Computed values

formula	symmetry	functional	volume [Å³ per atom]	experiment
LaCeIr2Ga6	Amm2	PET-OMat-S (machine-learned potential)	19.9	-
rhombohedral HfFeNi4	No. 160	GGA-PBEsol	12.1	-
monoclinic Pd4CuIn	No. 12	r²SCAN	15.1	-
monoclinic CaSe2O5	No. 15	MACE-MPA-0 (machine-learned potential)	17.4	CaSe2O5 (Pbca): volume 14.98 Å³/atom (diffraction)